Calculated properties

In the lab, bulk AgI (wurtzite, P63mc) shows a band gap of 2.8 eV (300 K). A 2D sheet of tetragonal AgI in P4/nmm, no. 129 (3 ML) was studied in DFT-HSE06, where its computed minimum direct band gap equals 2.531 eV.

Experiment gives GeSe (Pnma) a smallest direct gap of 1.52 eV (nanostructure, 4 layers, diffuse reflectance). A sheet of alpha-GeSe in Pnma (2 layers) was studied in DFT-HSE06, where its computed minimum direct band gap equals 1.540 eV.